According to DFT-LDA, InGa2AlP4 (space group Pm) has a formation energy of -0.41 eV per atom.

According to PET-OMAD-S (machine-learned potential), Ag3Sb (space group Pmm2, No. 25) has a formation energy of 0.08 eV per atom. When it is measured, the formation enthalpy is -0.5199 kJ/mol (powder, EMF).

According to DFT-LDA, Sc2InBiO6 (space group Cm, No. 8) has a formation energy of -2.81 eV per atom.

According to PBE+U, NiFe2IrO6 (space group P-1, No. 2) has a formation energy of -1.33 eV per atom.

At the revTPSS level, HfZrTi2O8 (space group P422, No. 89) (remark: doubtful: it includes the strain energy of another functional's geometry) shows a formation energy of -3.22 eV per atom.

According to r2SCAN meta-GGA, CoPt4Ni3 (space group P4mm, No. 99) (remark: doubtful: it includes the strain energy of another functional's geometry) has a formation energy of -0.07 eV per atom.

According to PET-MAD-S 1.6 (machine-learned potential), In3AlP2As2 (space group Cm, No. 8) has a formation energy of -0.44 eV per atom.

At the SevenNet-l3i5 (machine-learned potential) level, Sr3Zr2SnO9 (space group P4/mmm) shows a formation energy of -2.86 eV per atom.

According to DFT (PBEsol), Li3Br2I (space group I4/mmm, No. 139) has a formation energy of -1.56 eV per atom.

At the SCAN level, LiAlHf2O6 (space group P4/mmm, No. 123) (remark: doubtful: it includes the strain energy of another functional's geometry) shows a formation energy of -2.63 eV per atom.

According to DFT (PBEsol), MgO has a formation energy of -2.79 eV per atom. In the lab, MgO (Fm-3m) shows a formation enthalpy of -601.6 kJ/mol, or -3.118 eV/atom (298 K, microcrystal).

According to DFT (PBEsol), Hf2InC MAX phase (remark: doubtful: it includes the strain energy of another functional's geometry) has a formation energy of -0.77 eV per atom.